Simulation summary

| Crystal | Space group | Case | Theory | Result | lab value |
|---|---|---|---|---|---|
| LiNi8 | I4/mmm, #139 | - | r2SCAN | calculated density 8.35 g/cc; cohesion energy 4.28 eV/atom; electronic density of states at the Fermi level N(EF) 1.241 per eV per atom | - |
| CdSO4 | Cmcm, #63 | - | r2SCAN | calculated density 4.73 g/cc; energy relative to the most stable decomposition products 6 meV atom⁻¹; cohesion energy 4.09 eV/atom | CdSO4 (Pmn21): density = 4.691 g/cm³ (293 K) |
| BaYMn2O5 | P4/mmm, #123 | - | PBE | mean atomic volume 13.0 Å3/atom | BaYMn2O5 (P4/nmm): volume = 13.08 Å³/atom (diffraction) |
| Rb2LiVS4 | Fddd, #70 | - | r2SCAN+rVV10 | heat of formation -1.38 eV/atom | - |
| Rb2NaCeI6 | Fm-3m | - | r2SCAN+U | calculated energy band gap 2.08 eV | - |
| CaB6 | Pm-3m, #221 | spin-restricted | r2SCAN | heat of formation -0.48 eV/atom | CaB6 (Pm-3m): formation enthalpy = -28.6 kcal/mol (298 K) |
| LiCaTiF6 | P-31c, #163 | - | r2SCAN | calculated energy band gap 0.97 eV | - |
| NaNiFeF7 | C2/c, #15 | - | r2SCAN+U | max. atomic moment 4.06 Bohr magnetons; saturation magnetization 0.00 T; energetic preference for ferromagnetism over the lowest-lying alternative ordering -41 meV per magnetic atom | - |
| RbBa2ThAs3 | Cc | - | r2SCAN+rVV10 | mean atomic volume 31.6 Å3/atom | - |
| MnNiBe | I4mm, #107 | - | r2SCAN | total magnetic moment per atom 0.00 Bohr magnetons per atom | - |
| gamma-Li3PS4 | - | - | r2SCAN+rVV10 | total magnetic moment per atom 0.00 Bohr magnetons per atom | - |
| CoAlSi | I4/mmm, #139 | - | r2SCAN | shear modulus μ 98 GPa; Young's modulus of elasticity 243 GPa | - |
| SrSO4 | P6222, #180 | - | r2SCAN | heat of formation -2.40 eV/atom | SrSO4 (Pnma): formation enthalpy = -1444.7 kJ/mol (298 K) |
| YSe2 | P21/c, #14 | - | r2SCAN | mean atomic volume 23.2 Å3/atom | - |
| Ca3Fe2O5Br2 | Imm2, #44 | - | r2SCAN+rVV10 | heat of formation -2.42 eV/atom | - |
| double perovskite Sr2CrOsO6 | Fm-3m, #225 | - | r2SCAN+rVV10 | calculated Eg (direct) 1.55 eV | - |
| CoMnS2 | Pmc21, #26 | - | r2SCAN+rVV10 | calculated density 3.82 g/cc; energy relative to the most stable decomposition products 24 meV atom⁻¹; cohesion energy 4.43 eV/atom | - |
| BeB2C2 | Imm2, #44 | - | HSE06 | total magnetic moment per atom 0.00 Bohr magnetons per atom | - |
| RbV2F6 | Fm-3m, #225 | - | r2SCAN+U | max. atomic moment 2.12 Bohr magnetons; saturation magnetization 0.00 T; energetic preference for ferromagnetism over the lowest-lying alternative ordering -8.3 meV per magnetic atom | - |
| Rb2Sc2SnSe5 | P21/m, #11 | compare: mixture | PBEsol | GGA-PBEsol atomic volume 30.44 Å3/atom; PBEsol formation enthalpy ΔHf at 0 K -1.347 eV/atom | - |
| IrSe2Br | P21/c, #14 | - | r2SCAN+D4 | calculated density 7.94 g/cc; energy relative to the most stable decomposition products 24 meV atom⁻¹ | - |
| FeF3 | Cmcm, #63 | - | r2SCAN+U | max. atomic moment 4.08 Bohr magnetons; saturation magnetization 0.00 T; energetic preference for ferromagnetism over the lowest-lying alternative ordering -152 meV per magnetic atom | FeF3 (R-3c): saturation magnetisation = 0.004 T (300 K); FeF3 (pyrochlore, Fd-3m): ordered moment = 3.32 μB (for Fe, neutron diffraction) |
| ordered YGa0.5Al3.5 | C2/m, #12 | - | r2SCAN | calculated energy band gap 0.00 eV | - |
| Fe7O12 | P-1 | - | r2SCAN+U | calculated density 4.84 g/cc | - |